Computed values

Compound & Symmetry & System & Theory & Remark & Result & observed \\
\hline
KInO2 & R-3m & neutral Li interstitial, 28-atom cell & MS0 & - & calculated widest band gap in the vicinity of the Fermi level 2.751 eV; calculated ε(lowest unoccupied) − ε(highest occupied) 0.000 eV & - \\
TeS & No. 1 & Br_S (site 1 of 3), Br doping level: 3.7% & TASK & - & calculated widest band gap in the vicinity of the Fermi level 0.770 eV; calculated ε(lowest unoccupied) − ε(highest occupied) 0.000 eV & - \\
RbO4Br & No. 62 & neutral H_i, supercell of 48 atoms & r2SCAN & doubtful & calculated widest band gap in the vicinity of the Fermi level 1.990 eV & - \\
CsTe4 & No. 14 & neutral Va_Te (site 2 of 4), supercell of 40 atoms & revM11 & - & calculated widest band gap in the vicinity of the Fermi level 5.212 eV; calculated ε(lowest unoccupied) − ε(highest occupied) 5.212 eV & - \\
AgInPtO4 & No. 74 & Ga_In, on 1 of 4 sublattice sites & HSE12 & - & calculated widest band gap in the vicinity of the Fermi level 2.543 eV; calculated ε(lowest unoccupied) − ε(highest occupied) 2.543 eV & - \\
Ba2OsInO6 & No. 225 & - & SCAN0 & not the ground state & calculated widest band gap in the vicinity of the Fermi level 3.510 eV; calculated ε(lowest unoccupied) − ε(highest occupied) 3.510 eV; maximum spin magnetic moment on a single atom 2.207 μB & - \\
RaSrHfSnO6 & No. 216 & Ba_Ra, on 1 of 4 sublattice sites & HSE06 & - & calculated widest band gap in the vicinity of the Fermi level 5.620 eV; calculated ε(lowest unoccupied) − ε(highest occupied) 5.620 eV & - \\
SnGe2Si3N8 & No. 166 & - & SCAN0 & - & calculated widest band gap in the vicinity of the Fermi level 4.263 eV; calculated ε(lowest unoccupied) − ε(highest occupied) 4.263 eV & - \\
ramsdellite TiO2 & Pnma & Ca substituting for Ti, 12.5% Ca & DD-PBE0 & doubtful & calculated widest band gap in the vicinity of the Fermi level 2.110 eV & undoped TiO2 (phase not stated): band gap 3.0 eV (298 K) \\
YGe2TaO8 & I-4m2 & neutral Ge vacancy (site 2 of 2), 36-atom cell & GW (G0W0 from r²SCAN) & - & calculated widest band gap in the vicinity of the Fermi level 4.156 eV; calculated ε(lowest unoccupied) − ε(highest occupied) 4.156 eV & - \\
Fr2Ga3 & Fmmm & In substituting for Ga (5-fold site), 1 in 18 & r²SCAN0+SOC & - & calculated widest band gap in the vicinity of the Fermi level 0.808 eV; calculated ε(lowest unoccupied) − ε(highest occupied) 0.808 eV & - \\
fergusonite lutetium orthoniobate & No. 15 & In_Nb, on 1 of 4 sublattice sites & HSE06 & - & calculated widest band gap in the vicinity of the Fermi level 3.554 eV; calculated ε(lowest unoccupied) − ε(highest occupied) 1.347 eV; total spin magnetic moment of the cell 2 μB; maximum spin magnetic moment on a single atom 0.578 μB & - \\
RbNa2AcI6 & No. 146 & neutral Va_I (3-fold site), supercell of 30 atoms & PBE0 & - & calculated widest band gap in the vicinity of the Fermi level 3.104 eV; calculated ε(lowest unoccupied) − ε(highest occupied) 1.577 eV; total spin magnetic moment of the cell 1 μB; maximum spin magnetic moment on a single atom 0.128 μB & - \\
GaAl2N2P & No. 1 & - & HSE06 & - & calculated widest band gap in the vicinity of the Fermi level 0.583 eV; calculated ε(lowest unoccupied) − ε(highest occupied) 0.583 eV & - \\
Hf3TiS7Se & No. 8 & neutral Va_S (site 3 of 7), supercell of 36 atoms & HSE06+D3(BJ) & doubtful & calculated widest band gap in the vicinity of the Fermi level 1.107 eV & - \\
KP2BiSe6 & P21 & neutral Se-on-Bi antisite, 40-atom cell & r2SCAN & - & calculated widest band gap in the vicinity of the Fermi level 1.257 eV; calculated ε(lowest unoccupied) − ε(highest occupied) 0.385 eV & - \\
MgHgZn4Te6 & No. 8 & neutral Cu_i, supercell of 36 atoms & HSE06 & - & calculated widest band gap in the vicinity of the Fermi level 1.452 eV; calculated ε(lowest unoccupied) − ε(highest occupied) 0.000 eV & - \\
Sb2Se2Te & No. 166 & - & PBEsol+D3(BJ) & - & calculated widest band gap in the vicinity of the Fermi level 0.340 eV; calculated ε(lowest unoccupied) − ε(highest occupied) 0.340 eV & - \\
MgPbF6 & No. 148 & - & DD-RSH-CAM & doubtful & calculated widest band gap in the vicinity of the Fermi level 9.314 eV & - \\
wolframite-type nickel(II) molybdate & No. 13 & Ca_Mo, Ca doping level: 12.5% & B1WC & not the ground state & calculated widest band gap in the vicinity of the Fermi level 1.539 eV; calculated ε(lowest unoccupied) − ε(highest occupied) 1.539 eV; total spin magnetic moment of the cell 12 μB; maximum spin magnetic moment on a single atom 1.638 μB & undoped NiMoO4 (P2/c): band gap 1.7 eV (polycrystal, 295 K, optical reflectance edge) \\
ordered Cd0.625Hg0.375Te & No. 8 & Al_Hg (site 3 of 3), on 1 of 9 sublattice sites & HSE06 & doubtful & calculated widest band gap in the vicinity of the Fermi level 0.482 eV & - \\
Rb3KCu2P2 & No. 6 & - & HSE06 & - & calculated widest band gap in the vicinity of the Fermi level 1.887 eV; calculated ε(lowest unoccupied) − ε(highest occupied) 1.887 eV & - \\
wurtzite CdTe & P63mc & - & DD-RSH-CAM & - & calculated widest band gap in the vicinity of the Fermi level 1.910 eV; calculated ε(lowest unoccupied) − ε(highest occupied) 1.910 eV & CdTe (wurtzite, P63mc): band gap 1.53 eV (nanostructure, micro-photoluminescence) \\
ordered In0.5Ga0.5N & No. 6 & - & r²SCANh & - & calculated widest band gap in the vicinity of the Fermi level 1.181 eV; calculated ε(lowest unoccupied) − ε(highest occupied) 1.181 eV & In0.5Ga0.5N (alloy, wurtzite, P63mc): band gap 1.75 eV (film, 295 K, optical absorption) \\